Calculated properties

[r²SCAN+rVV10] Ti2SbTe2 (P63/mmc): maximum local moment m_max = 0.32 μ_B, net magnetization = 0.00 T, spin polarization ratio at the Fermi energy (absolute value) = 0.00 %, ferromagnetic stabilization energy relative to the lowest competing magnetic order = -5 meV per magnetic atom
[DFT-r2SCAN] tetragonal strontium fluorotitanate (SrTiF6) (P4_2/mcm), (102) slab: surface energy γ = 0.33 J/m²
[DFT-r2SCAN] trigonal KTh2Te3 (P-3m1): density ρ = 6.96 g/cm³, atomization energy per atom = 4.63 eV per atom, DOS at the Fermi level = 0.458 per eV per atom
[DFT-HSE06] Ge4Se3S (Pmn21): calculated band gap = 1.17 eV; vs experiment: GeS0.25Se0.75 (alloy, Pnma): band gap 1.27 eV (nanostructure, diffuse reflectance)
[DFT-r2SCAN] trigonal NaLa2NS2 (P-3m1): density ρ = 4.61 g/cm³, energy above the lowest-energy combination of other phases = 125 meV atom⁻¹, atomization energy per atom = 5.12 eV per atom
[DFT-r2SCAN] tetragonal HfMn2Al5 (I4/mmm): total magnetic moment per atom = 0.70 μ_B/atom
[r²SCAN+rVV10] orthorhombic TcB3O8 (P2_12_12_1): volume per atom = 14.2 Å³ per atom
[DFT-r2SCAN] CsNi3S4 (P6/mmm): volume per atom = 23.6 Å³ per atom
[DFT-r2SCAN] hexagonal Ta4B2C3 (P-6m2): bulk modulus B_0 = 325 GPa
[PBEsol against the same mixture relaxed again] rhombohedral Zr9Sn3C8 (R-3m), compare: mixture: ΔE vs. competing-phase mixture (PBEsol) = 79 meV atom⁻¹
[r²SCAN+rVV10] trigonal LiSbTe2(10-11) (P-3m1): surface energy γ = 0.35 J/m²
[DFT-r2SCAN] monoclinic Si7O4N2 (P2_1): density ρ = 2.55 g/cm³, energy above the lowest-energy combination of other phases = 90 meV atom⁻¹, atomization energy per atom = 5.77 eV per atom
[DFT-r2SCAN] orthorhombic ZnF2·H2O(110) (Cmcm): ionization potential (IP) = 8.59 eV
[a constant relaxation time in r²SCAN with spin-orbit coupling] tetragonal CsLiAl4Sb2Te4 (I-4m2), temperature: 300, doping: 20: n-type Seebeck coefficient S (CRTA, n = 10²⁰ cm⁻³, T = 300 K) = -59 μV/K, thermopower at room temperature for hole doping of 10²⁰ cm⁻³ within the constant scattering time approximation = 194 μV/K
[DFT-r2SCAN] rhombohedral CaPb2MgO6 (R-3), neutral V_{O} defect, O-rich: E_form = 2.33 eV
[RPBE] AgPdO2 (Pmmm) (remark: on (101)): PZC (RPBE) = 0.67 V, double-layer capacitance (RPBE) = 13.0 μF/cm²
[DFT-r2SCAN] tetragonal Na2Pd2N (P4/mmm): volume per atom = 15.7 Å³ per atom
[DFT-r2SCAN] monoclinic Ca2BeZn3P4 (P2_1/m): shear modulus = 53 GPa, Young's modulus E = 130 GPa
[r²SCAN+rVV10] hexagonal BaBeSi (P6_3/mmc): average formation energy E_f for a vacancy set = 1.50 eV
[G0W0 from r²SCAN] BP (P63mc), start: r²SCAN: smallest vertical quasi-particle gap at the G₀W₀ level with an r²SCAN reference = 4.14 eV, r2SCAN-based G0W0 direct–fundamental gap difference = 1.92 eV; vs experiment: BP (F-43m): smallest direct gap 4.25 eV (film, photo- and electroreflectance)
[r²SCAN+rVV10] orthorhombic Be6BPO4N4 (Pmn2_1): shear modulus = 200 GPa, Young's modulus E = 474 GPa
[DFT-r2SCAN] tetragonal magnesium sulphide (MgS) (P4): bulk modulus B_0 = 74 GPa; vs experiment: MgS (Fm-3m): bulk modulus 78.9 GPa
[DFT-HSE06] orthorhombic LuHfTaO6 (Pna2_1): volume per atom = 12.2 Å³ per atom
[DFT-r2SCAN] CuAl2-type dimanganese boride: total magnetic moment per atom = 0.02 μ_B/atom